Computed values

Compound	Space group	Case	experimental value	Method	Remark	Result
YMg₂	P6₃/mmc, #194	-	-	LDA	-	electronic density of states near the Fermi level (within about 0.4 eV) 1.107 states/eV per atom
TaNb4N5	R-3m	at 3 GPa	-	PBE	doubtful	electronic density of states near the Fermi level (within about 0.2 eV) 0.422 states/eV per atom
tungsten ditelluride	-	2D sheet	-	HSE03	-	theoretical bandgap 1.35 eV
δ-tungsten mononitride	-	uniaxial [1-100] strain of -0.8%	-	PBE	-	mean lateral strain ε_lat 0.200 %
Al2AsSb	R3m	-2% uniaxial strain along [11-20]	-	r2SCAN	-	E_strain 3.328 meV/atom; stress along the uniaxial loading direction (positive for tension) -2.051 GPa
calcite-type aluminum orthoborate	-	biaxially strained by -1.5% in the (0001) plane	-	PBEsol	-	(0001) out-of-plane strain 0.890 %
2H-tungsten diselenide	-	+1% biaxial strain parallel to (0001), zero out-of-plane strain	-	PBE+D3(BJ)	-	nearest-neighbor distance averaged over all atoms 2.543 Å; shortest W nearest-neighbour distance 2.543 Å; longest W bond length in the first coordination shell 2.543 Å
SnWO₅	I4mm, #107	-	-	LDA	-	effective mass of electrons 1.33 m_e
MgIr2Al	Fm-3m	-	-	PBE	-	cell volume per atom 14.2 Å³ per atom
potassium tetrafluorocuprate(II)	C2/m, #12	-	-	r2SCAN	-	total magnetic moment per atom 0.14 μB per atom
ordered Mg₀.₂Zn₀.₈O	I-4m2, #119	at 7.5 GPa	-	PET-OMat-S+D3(BJ) (machine-learned potential)	-	cell volume per atom 11.5 Å³ per atom
cubic perovskite BaRuO3	Pm-3m	-	BaRuO3 (R-3m): volume 13.78 Å³/atom (diffraction)	SevenNet-0 (machine-learned potential)	-	cell volume per atom 13.5 Å³ per atom
tetragonal copper(I) sulfide	-	uniaxial [110] strain of -0.5%	-	LDA	-	effective mass of electrons 0.25 m_e
CaPbF₄	R-3m, #166	biaxially strained by +2% in the (0001) plane	-	PET-MAD-S 1.6 (machine-learned potential)	-	E_strain 4.282 meV/atom; average in-plane stress (tensile positive) 2.181 GPa
Ta₂NbN₃	P-6, #174	biaxially strained by +0.5% in the (0001) plane	-	PBEsol	-	electronic density of states near the Fermi level (within about 0.2 eV) 0.106 states/eV per atom; E_strain 1.128 meV/atom; average in-plane stress (tensile positive) 3.401 GPa
Sr2AlTaO6	P4/mmm	+1.5% biaxial strain in the (110) plane	-	PET-OMat-S (machine-learned potential)	-	cell volume per atom 12.6 Å³ per atom
Hf₃Te₄	R-3m, #166	+1.5% biaxial strain parallel to (0001), zero out-of-plane strain	-	PBE+D3(BJ)	doubtful	E_strain 3.767 meV/atom
niobium digermanide	I4/mmm, #139	-	-	PET-MAD-S 1.6 (machine-learned potential)	-	modulus of rigidity (Hill average) 132.7 GPa; modulus of elasticity (Hill average) 299.3 GPa; elastic stiffness c11 245.0 GPa; elastic stiffness c12 82.39 GPa; elastic stiffness c13 49.78 GPa; elastic stiffness c33 358.2 GPa
P-copper tungsten sulfide	-	biaxially strained by +1.5% in the (001) plane	-	PET-OMAD-S+D3(BJ) (machine-learned potential)	-	E_strain 3.751 meV/atom; average in-plane stress (tensile positive) 1.980 GPa
PbSi₃C₂Ge₂	Amm2, #38	at 10 GPa	-	PBEsol	-	cell volume per atom 15.6 Å³ per atom
MgZnSn2O6	R3	-	-	PET-OMat-S (machine-learned potential)	-	cell volume per atom 11.8 Å³ per atom
ordered Mo₀.₅W₀.₅N	P-6m2, #187	P-6m2 chemical order, 6% hetero-pairs	-	r2SCAN	-	electronic density of states near the Fermi level (within about 0.4 eV) 0.435 states/eV per atom; total energy with respect to the P-6m2 configuration with 12% unlike-atom pairs 2.480 meV/atom
ordered Hf₀.₅Zr₀.₅Se₂	C2/m, #12	biaxially strained by +0.5% in the (100) plane	-	PET-OMat-S+D3(BJ) (machine-learned potential)	-	min. optical phonon freq. at Γ (imag. as negative) 62.05 cm-1
ordered ZnS₀.₅Se₀.₅	P3m1, #156	biaxially strained by +2% in the (0001) plane	-	PBE	-	directional harmonic mean hole mass ⟨1/m_h*⟩⁻¹ 0.351 m_e